Simulation summary

- WMoO4 (Cm), external pressure of 4.5 GPa: LDA (VWN) computed smallest direct gap 1.269 eV
- PtHgO2 (P2_1/c), ε_[010] = -1%, uniaxial: PBE computed smallest direct gap 0.928 eV
- LuTaO4 (P-4m2): WC computed smallest direct gap 2.601 eV
- CdI2-type MgI2: GW (G0W0@PBE) computed smallest direct gap 5.445 eV
- GaYN2 (P3m1): PBE computed smallest direct gap 1.208 eV
- GaBAs2 (P-6m2): LDA (remark: doubtful: the gap is so narrow that the bands may be crossed or inverted) computed smallest direct gap 0.574 eV
- In5GaS6, sheet: HSE06@PBE computed smallest direct gap 2.660 eV
- CdZnPbO4 (Pmma): HSEsol computed smallest direct gap 1.015 eV
- Li4SrSe2Cl2 (P4/mmm): PBEsol computed smallest direct gap 2.887 eV
- In5GaTe2Se4, sheet, -1.5% biaxial strain in its plane: LAK computed smallest direct gap 1.754 eV
- Be3B2O6 (P4_2/mnm), ε_[100] = -1%, uniaxial: HSE06@PBE computed smallest direct gap 9.955 eV
- SiC7 (P-43m), biaxially strained by +0.8% in the (001) plane: HSE06 computed smallest direct gap 3.798 eV
- In2AlN3 (Imm2): PW91 computed smallest direct gap 0.591 eV
- SnSc2Se4, sheet: LDA computed smallest direct gap 0.797 eV
- WMo2S4TeSe, sheet, -1.5% biaxial strain in its plane: GFN1-xTB (tight binding) computed smallest direct gap 1.824 eV
- SrV2O6 (Fm-3m): HSEsol computed smallest direct gap 0.815 eV
- TaNb2VO10 (Pm), +1% uniaxial strain along [010]: PBEsol+U computed smallest direct gap 1.881 eV
- MoSSe, sheet, ε_biax = +1.2% in plane: HSE06@PBE computed smallest direct gap 2.110 eV
- ScTlSe2 (R-3m): HSE03 computed smallest direct gap 1.660 eV
- cubic CsPbCl3 (Pm-3m), +1.6% biaxial strain in the (001) plane: HSE06@PBE computed smallest direct gap 2.851 eV
- Pb2YTaF12 (C222): BLYP computed smallest direct gap 4.375 eV
- SnSSe (P1): r2SCAN+D3(BJ) computed smallest direct gap 1.758 eV
- MgZn6Se7 (R3m), (0001) plane strained biaxially by +1.6%, remaining dimensions unchanged: PBE+D3(BJ) computed smallest direct gap 1.267 eV
- wurtzite CdTe (P6_3mc): PBEsol0 computed smallest direct gap 1.901 eV [experiment: CdTe (P63mc): band gap = 1.47 eV (film, UV-Vis absorption)]
- LiAsF6 (R-3), at the lattice parameters of LiPF6: PBE+D3 computed smallest direct gap 5.523 eV
- MgCdSnGeO6 (R3): PBE0@PBE computed smallest direct gap 4.002 eV
- TiSi2O6 (C2/c): B3LYP computed smallest direct gap 5.371 eV
- In2Al3NP4 (Cm), biaxially strained by -1% in the (010) plane: PBEsol computed smallest direct gap 0.867 eV
- CuPt-ordered Ga2PAs (R3m): GW (G0W0@PBE) computed smallest direct gap 1.841 eV [experiment: GaP0.5As0.5 (alloy, F-43m): smallest direct gap = 2.04 eV (polycrystal, 1e+17 carriers per cm³, 300 K, electroreflectance)]
- PtSe2, sheet, -1.2% uniaxial strain in its plane, at right angles to a shortest lattice vector: HSE06 computed smallest direct gap 2.211 eV
- Cs2ZnSnI6 (P4/m): HSE06@PBE computed smallest direct gap 1.893 eV
- Mg3Sc2N4 (C2/c), at the lattice parameters of Mg3Al2N4: RPBE computed smallest direct gap 2.623 eV